D022 titanium trialuminide, magnesium-on-titanium substitution (MgTi), Mg doping level: 11.1% by r²SCAN+rVV10 -> mean density of states in a window of roughly ±0.4 eV centred on E<sub>F</sub> 0.402 states/eV per atom
Pd<sub>7</sub>Te in Fm-3m, platinum-on-palladium substitution (PtPd) (next to 10 Pd and 2 Te), Pt doping level: 3.57% by optB86b-vdW -> mean density of states in a window of roughly ±0.4 eV centred on E<sub>F</sub> 1.252 states/eV per atom
Ba4AuGa in P4/mmm, La substituting for Ba (next to 5 Ba and 4 Ga), 1 in 16 by SOGGA11 -> mean density of states in a window of roughly ±0.4 eV centred on E<sub>F</sub> 0.960 states/eV per atom
Ru<sub>2</sub>CoAgAl<sub>4</sub> in R-3m, neutral antisite ruthenium on the silver sublattice (RuAg), cell size N<sub>atoms</sub> = 32 by r²SCAN-L -> mean density of states in a window of roughly ±0.4 eV centred on E<sub>F</sub> 0.287 states/eV per atom
TiMo7 in P4/mmm, neutral Ti vacancy, 32-atom cell by PBEsol -> mean density of states in a window of roughly ±0.4 eV centred on E<sub>F</sub> 0.677 states/eV per atom
La<sub>2</sub>IrO<sub>5</sub> in I-4 by HSE06 -> mean density of states in a window of roughly ±0.4 eV centred on E<sub>F</sub> 0.046 states/eV per atom, DOS spin polarization near E<sub>F</sub> 38.33 %, largest local magnetic moment (spin contribution) 1.327 Bohr magnetons
CsKPb<sub>2</sub>Bi<sub>2</sub> in Cm, arsenic-on-bismuth substitution (AsBi), substituted fraction x = 1/12 by HSEsol -> mean density of states in a window of roughly ±0.4 eV centred on E<sub>F</sub> 0.076 states/eV per atom
Fe5Ga2Al in I4/mmm, Sn substituting for Ga, 25% Sn by PBEsol -> mean density of states in a window of roughly ±0.4 eV centred on E<sub>F</sub> 1.145 states/eV per atom, DOS spin polarization near E<sub>F</sub> -28.87 %, total magnetic moment per cell 13.7 Bohr magnetons, largest local magnetic moment (spin contribution) 2.492 Bohr magnetons
RuNi<sub>4</sub>Si<sub>10</sub> in C2/m by LDA -> mean density of states in a window of roughly ±0.4 eV centred on E<sub>F</sub> 0.271 states/eV per atom
Fe<sub>2</sub>TlS<sub>2</sub> in I4/mmm, cobalt-on-iron substitution (CoFe), substituted fraction x = 1/10 by PBEsol -> mean density of states in a window of roughly ±0.4 eV centred on E<sub>F</sub> 0.535 states/eV per atom
Cu3Sn in P63/mmc by HSE06 -> mean density of states in a window of roughly ±0.4 eV centred on E<sub>F</sub> 0.211 states/eV per atom
Au4Cu5 in I4/mmm, Pt substituting for Cu (next to 6 Au and 6 Cu), 1 in 15 by MS-B86bl -> mean density of states in a window of roughly ±0.4 eV centred on E<sub>F</sub> 0.287 states/eV per atom
MnV<sub>2</sub>O<sub>4</sub> in I4<sub>1</sub>/amd by r2SCAN (remark: not the ground state) -> mean density of states in a window of roughly ±0.4 eV centred on E<sub>F</sub> 0.569 states/eV per atom, DOS spin polarization near E<sub>F</sub> 99.25 %, largest local magnetic moment (spin contribution) 4.153 Bohr magnetons [expt.: MnV2O4 (Fd-3m): ordered moment = 4.2 μB (for Mn, roughly, at 5 K, by neutron diffraction, on a powder)]
Ti<sub>3</sub>Bi in C2/c by N12 -> mean density of states in a window of roughly ±0.4 eV centred on E<sub>F</sub> 1.152 states/eV per atom
CaAl<sub>2</sub>Si<sub>2</sub> in P6<sub>3</sub>/mmc, lead-on-silicon substitution (PbSi), substituted fraction x = 1/12 by HISS -> mean density of states in a window of roughly ±0.4 eV centred on E<sub>F</sub> 0.087 states/eV per atom
Sc<sub>5</sub>Al<sub>3</sub> in P4/mmm, neutral vacant aluminum site (VAl) (site 2 of 2), cell size N<sub>atoms</sub> = 32 by r²SCAN+rVV10 -> mean density of states in a window of roughly ±0.4 eV centred on E<sub>F</sub> 0.901 states/eV per atom
rock-salt InAs in Fm-3m, Si substituting for In, 1 in 16 by PBEsol (remark: doubtful) -> mean density of states in a window of roughly ±0.4 eV centred on E<sub>F</sub> 0.510 states/eV per atom
La2Ag3InAl4 in P-4m2 by TM -> mean density of states in a window of roughly ±0.4 eV centred on E<sub>F</sub> 0.468 states/eV per atom
Au<sub>3</sub>Sb<sub>2</sub> in Ibam, phosphorus-on-antimony substitution (PSb), P doping level: 25% by vdW-DF-cx -> mean density of states in a window of roughly ±0.4 eV centred on E<sub>F</sub> 0.417 states/eV per atom
Hf<sub>5</sub>ZrC<sub>3</sub>N<sub>3</sub> in Amm2, neutral antisite zirconium on the hafnium sublattice (ZrHf) (next to 4 C and 2 N), cell size N<sub>atoms</sub> = 24 by r²SCAN+SOC -> mean density of states in a window of roughly ±0.4 eV centred on E<sub>F</sub> 0.212 states/eV per atom
BaRh<sub>6</sub>Ge<sub>4</sub> in P-6m2, neutral antisite rhodium on the germanium sublattice (RhGe) (9-fold site), cell size N<sub>atoms</sub> = 33 by r²SCAN+D3(BJ)-ATM -> mean density of states in a window of roughly ±0.4 eV centred on E<sub>F</sub> 0.608 states/eV per atom
Si<sub>2</sub>GeSn in R-3m by LDA -> mean density of states in a window of roughly ±0.4 eV centred on E<sub>F</sub> 0.073 states/eV per atom
Ru<sub>3</sub>Al<sub>2</sub>B<sub>2</sub> in Cmmm, gallium-on-aluminum substitution (GaAl), substituted fraction x = 1/10 by PBEsol -> mean density of states in a window of roughly ±0.4 eV centred on E<sub>F</sub> 0.427 states/eV per atom
Ca<sub>4</sub>HfNb<sub>3</sub>N<sub>8</sub> in R-3m, neutral hydrogen at an interstitial site (H<sub>i</sub>), cell size N<sub>atoms</sub> = 32 by r2SCAN -> mean density of states in a window of roughly ±0.4 eV centred on E<sub>F</sub> 0.262 states/eV per atom
Au<sub>7</sub>CuAl<sub>2</sub> in I4/mmm, neutral antisite copper on the aluminum sublattice (CuAl), cell size N<sub>atoms</sub> = 30 by BEEF-vdW -> mean density of states in a window of roughly ±0.4 eV centred on E<sub>F</sub> 0.312 states/eV per atom
V<sub>3</sub>Co in Pm-3n, niobium-on-vanadium substitution (Nb<sub>V</sub>), substituted fraction x = 1/24 by GAM -> mean density of states in a window of roughly ±0.4 eV centred on E<sub>F</sub> 1.117 states/eV per atom
TaNb<sub>7</sub>P<sub>8</sub> in Cmm2, neutral antisite tantalum on the niobium sublattice (TaNb) (site 3 of 4), cell size N<sub>atoms</sub> = 32 by HSE06 -> mean density of states in a window of roughly ±0.4 eV centred on E<sub>F</sub> 0.143 states/eV per atom
Ni<sub>8</sub>AgCu<sub>4</sub>Sn<sub>3</sub> in Pmmm, manganese-on-nickel substitution (MnNi) (next to 2 Ag, 4 Cu, 4 Ni and 2 Sn), substituted fraction x = 1/16 by PBEsol -> mean density of states in a window of roughly ±0.4 eV centred on E<sub>F</sub> 0.514 states/eV per atom, DOS spin polarization near E<sub>F</sub> -8.76 %, total magnetic moment per cell 3.188 Bohr magnetons, largest local magnetic moment (spin contribution) 3.331 Bohr magnetons
Zr<sub>3</sub>Ti<sub>3</sub>Sn<sub>2</sub>Pb in P-62m by LDA -> mean density of states in a window of roughly ±0.4 eV centred on E<sub>F</sub> 0.826 states/eV per atom
Ag<sub>6</sub>InAl in P4/mmm, neutral vacant silver site (VAg) (next to 8 Ag and 4 Al), cell size N<sub>atoms</sub> = 32 by PBEsol -> mean density of states in a window of roughly ±0.4 eV centred on E<sub>F</sub> 0.320 states/eV per atom
neptunium dodecaboride (NpB<sub>12</sub>) in Fm-3m by v2-sregTM -> mean density of states in a window of roughly ±0.4 eV centred on E<sub>F</sub> 0.408 states/eV per atom, DOS spin polarization near E<sub>F</sub> 66.55 %, largest local magnetic moment (spin contribution) 3.199 Bohr magnetons
Al4N2PAs in R3m, neutral As-on-Al antisite (site 4 of 4), 32-atom cell by PBEsol -> mean density of states in a window of roughly ±0.4 eV centred on E<sub>F</sub> 0.185 states/eV per atom